DFT results

formula & space group & system & method & remark & result & experiment \\
\hline
ordered CuInS$_{0.5}$Te$_{0.5}$Se & C2 & - & r²SCAN & doubtful: it includes the strain energy of another functional's geometry & formation energy -0.52 eV per atom & - \\
NbCrN & P4/nmm & - & PBE & - & N(E) within ~0.4 eV of E$_F$ 0.402 states/eV per atom & - \\
Co$_4$Ni$_3$Cu$_5$ & Pmm2 & - & EAM (force field) & - & bulk modulus B$_0$ 144 GPa & - \\
ZrWSi & Ima2 & - & PBEsol & - & formation energy -0.47 eV per atom & - \\
ordered NaCl$_{0.6}$Br$_{0.4}$(100) surface & C2/m & 18.2 Å thin film & MACE-MPA-0+D3(BJ) (machine-learned potential) & - & γ$_{surf}$ 0.39 J m-2 & - \\
ordered Al$_{0.7}$In$_{0.1}$Ga$_{0.2}$As$_{0.4}$Sb$_{0.6}$ & Pm & - & PBE & doubtful: it includes the strain energy of another functional's geometry & E$_{mix}$ (ref. In$_4$GaAs$_2$Sb$_3$ and Al$_4$GaAs$_2$Sb$_3$, both Cm) 3.400 meV atom⁻¹ & - \\
TaWTe$_4$ & Cm & two-dimensional crystal, 2 layers thick & r²SCAN & - & N(E) within ~0.2 eV of E$_F$ 0.468 states/eV per atom & - \\
ordered MgCl$_{1.5}$Br$_{0.5}$ & P-6m2 & - & revTPSS & doubtful: it includes the strain energy of another functional's geometry & formation energy -1.64 eV per atom & - \\
SnSi$_{11}$ & P-4m2 & - & r²SCAN & - & calculated largest E$_g$ near the Fermi energy 0.455 eV; calculated energy separation between the highest filled and lowest empty states 0.455 eV & - \\
ordered Ga$_{0.25}$Al$_{0.75}$Sb$_{0.5}$As$_{0.5}$ & Pm & - & PBEsol & - & formation energy -0.23 eV per atom & - \\
ordered GeS$_{0.25}$Se$_{0.5}$Te$_{0.25}$ & Pm & - & rVV10 & - & calculated largest E$_g$ near the Fermi energy 0.719 eV; calculated energy separation between the highest filled and lowest empty states 0.719 eV & - \\
Ge3Si3N8 & P31c & neutral N vacancy (next to 1 Ge and 2 Si), 28-atom cell, from the pure elements & PBEsol & - & ΔE$_f$ 4.45 eV & - \\
LiPdAl$_2$ & Fm-3m & Pd-site Ni (NiPd), with 12.5% nickel & r²SCAN & - & a-axis length 6.031 Å; average of the 8 shortest interatomic distances from the doping site 2.536 Å; ΔV/V (per-atom volumes) -1.349 % & - \\
FeIrAl2 & Fm-3m & (110) surface, 8.3 Å film & PBEsol & - & average nearest-neighbor distance 2.511 Å; film thickness measured between the outermost atomic centers 6.439 Å; shortest interatomic distance d$_{min}$ 2.495 Å & - \\
rutile (TiO$_2$) & - & O-site F (FO), 1 in every 16 substituted & r²SCAN & - & calculated largest E$_g$ near the Fermi energy 2.428 eV; calculated energy separation between the highest filled and lowest empty states 0.000 eV & undoped TiO2 (rutile, P42/mnm): band gap 3.05 eV \\
ordered Cd$_{0.5}$Zn$_{0.5}$Te$_{0.5}$Se$_{0.5}$ & R3m & - & LDA & - & cell volume per atom 27.8 Å³/atom & - \\
MnBi(11-20) surface & P6$_3$/mmc & 4.3 Å thin film & PBE & - & N(E) within ~0.4 eV of E$_F$ 0.708 states/eV per atom; spin polarisation near the Fermi level -3.42 %; maximum spin magnetic moment on a single atom 3.451 μB & - \\
CaZnO$_2$ & P3m1 & neutral Zn self-interstitial (Zn$_\text{i}$), 36-atom cell, μ$_i$ = μ$_i$(pure element) & PET-OMat-S (machine-learned potential) & - & ΔE$_f$ 0.86 eV & - \\
PbCdSSe(11-20) surface & R3m & 4.1 Å thin film & optB86b-vdW & doubtful: it includes the strain energy of another functional's geometry & γ$_{surf}$ 0.38 J m-2 & - \\
TiVO$_4$(010) surface & Cmmm & 6.6 Å thin film & r²SCAN & - & electron affinity χ 5.36 eV & - \\
rock-salt LaS & - & - & PET-MAD-S 1.6 (machine-learned potential) & - & cell volume per atom 25.6 Å³/atom & volume 25.08 Å³/atom (diffraction) \\
W$_2$MoSi$_6$(001) surface & C222 & 19.8 Å thin film & PBE & - & work function Φ 4.25 eV & - \\
ordered InP$_{0.5}$Sb$_{0.5}$(11-20) surface & P3m1 & 8.7 Å thin film & PBE & - & calculated electronic band gap 1.10 eV & - \\
Sc$_3$SbAs$_2$Se$_3$Te$_6$ & - & two-dimensional crystal & PBE & - & average nearest-neighbor distance 2.820 Å; distance between the outermost atomic planes 6.760 Å; a-axis length 7.028 Å; average distance from Sb to its 6 nearest neighbors 2.983 Å; average distance from As to its 6 nearest neighbors 2.889 Å & - \\